First-principles data

We ran LDA on an ultrathin sheet of alpha-germanium selenide (3 layers) and found that its ionization potential is 5.0 eV. In the lab, GeSe (orthorhombic (GeS-type, Pnma)) shows an ionisation energy of 5.47 eV (photoemission).

We ran LDA on an ultrathin sheet of r-boron nitride (4 layers) (remark: doubtful) and found that its ionization potential is 5.8 eV.

We ran HSEsol on a (11-20)-oriented surface of ZnSiN2 (zinc silicon nitride) (P3m1, trigonal) (4.6 Å film) and found that its ionization potential is 6.4 eV.

When a (010)-oriented surface of ZnTiMoO6 (Cm, monoclinic) (3.7 Å film) is calculated with PBE, the ionization potential is 7.4 eV.